Simulation summary

1. NbAl4 in R-3m: HSE06 hybrid DFT formation energy -0.1 eV/atom
2. wurtzite beryllium sulfide, at 4.5 GPa: AM05 calculated smallest direct gap 5.065 eV
3. ZnTa3 in Pm-3n, cubic: r2SCAN meta-GGA volume 17 Å³/atom
4. In6GaAs7 in R3m: DFT (PBEsol) volume 27 Å³/atom
5. Sr2NF in R-3m: PET-OMAD-S (machine-learned potential) shear modulus (Hill average) 41.33 GPa, Young's modulus (Hill average) 98.84 GPa, elastic constant C11 123.4 GPa, elastic constant C12 27.14 GPa, elastic constant C13 22.56 GPa, elastic constant C33 99.16 GPa
6. BaSbAsO6 in P312, trigonal, at 8 GPa: HSE06 hybrid DFT lowest optical phonon at the zone centre (negative if imaginary) 112.6 cm⁻¹
7. Ni2ScP2 in P-3m1, trigonal: r2SCAN meta-GGA density of states within about 0.2 eV of the Fermi level 0.788 states/eV per atom, Drude plasma energy (mean over directions) 4.557 eV, Drude plasma energy (in the basal plane) 4.652 eV, Drude plasma energy (along c) 4.362 eV, resistivity times mean free path, ρλ (mean over directions) 10.82 10⁻¹⁶ Ω m², resistivity times mean free path, ρλ (in the basal plane) 10.43 10⁻¹⁶ Ω m²
8. La2NiC2 in I4/mmm: HSE06 hybrid DFT volume 19 Å³/atom
9. Sn2Ge4SeTe5 in P3m1, trigonal: DFT-LDA (remark: doubtful) hole mass (harmonic mean over directions) 0.085 m_e
10. Cu2V in Immm, orthorhombic: r2SCAN meta-GGA density 8.236 g/cm³, mean distance to the nearest neighbour 2.452 Å, lattice constant a 2.452 Å, lattice constant b 3.878 Å, lattice constant c 7.549 Å, mean distance from the Cu site to its 12 nearest neighbours 2.572 Å
11. ReVZr2 in R-3m, rhombohedral: SevenNet-l3i5 (machine-learned potential) volume 19 Å³/atom
12. SnHfSc2C in P4/mmm, tetragonal: PET-OMAD-S (machine-learned potential) bulk modulus 115 GPa
13. Ca3MgO4 in Pmmm, orthorhombic: MACE-MPA-0 (machine-learned potential) formation energy -3.0 eV/atom
14. SnCSi in Imm2, orthorhombic: LDA+SOC density of states within about 0.2 eV of the Fermi level 0.206 states/eV per atom
15. Hg4S2SeTe in I-42m, tetragonal: DFT (PBEsol) (remark: without LO-TO splitting) highest zone-center phonon 250 cm-1
16. LuFrTe2 in P6_3/mmc, hexagonal: r²SCAN+D3(BJ) calculated smallest direct gap 1.991 eV
17. B19 TiNi in Pmma: DFT (PBEsol) (remark: doubtful: it relaxed to a cell whose proportions differ from the given one's by over 8%) density of states within about 0.2 eV of the Fermi level 1.067 states/eV per atom, mean Fermi velocity 2.824 10⁵ m/s
18. Zr3Se2SH3Cl3 in Cm, monoclinic: HSE06+D3(BJ) volume 17 Å³/atom
19. α-silver gallium oxide, at 10 GPa: r2SCAN meta-GGA lattice constant a 2.925 Å, lattice constant c 18.42 Å, density 7.651 g/cm³, mean distance to the nearest neighbour 1.990 Å, shortest distance from Ga to its first shell of neighbours 1.966 Å, longest distance from Ga to its first shell of neighbours 1.966 Å [lab value: AgGaO2 (3-layer polytype, R-3m) at ambient pressure: a = 2.991, c = 18.555 Å (powder XRD)]
20. SnIr in Pnma, orthorhombic, on the lattice of IrGe: BEEF-vdW density of states within about 0.4 eV of the Fermi level 0.506 states/eV per atom
21. Sn3Ge2Pb in I-4m2, tetragonal: rev-vdW-DF2 lowest optical phonon at the zone centre (negative if imaginary) 26.40 cm⁻¹
22. SnZr2 in I4/mcm, tetragonal: r2SCAN meta-GGA density of states within about 0.2 eV of the Fermi level 0.411 states/eV per atom, Drude plasma energy (mean over directions) 3.347 eV, Drude plasma energy (in the basal plane) 2.668 eV, Drude plasma energy (along c) 4.402 eV, resistivity times mean free path, ρλ (mean over directions) 23.07 10⁻¹⁶ Ω m², resistivity times mean free path, ρλ (in the basal plane) 32.35 10⁻¹⁶ Ω m²
23. Sc2Sr3O5Se in P4/mmm, tetragonal: r2SCAN meta-GGA (remark: without LO-TO splitting) highest zone-center phonon 744 cm-1
24. K3Zn2F7 in I4/mmm, +1.6% biaxial strain in the (100) plane: DFT (PBEsol) lowest optical phonon at the zone centre (negative if imaginary) 62.28 cm⁻¹, mean electronic relative permittivity 2.284, long-wavelength refractive index (mean over directions) 1.511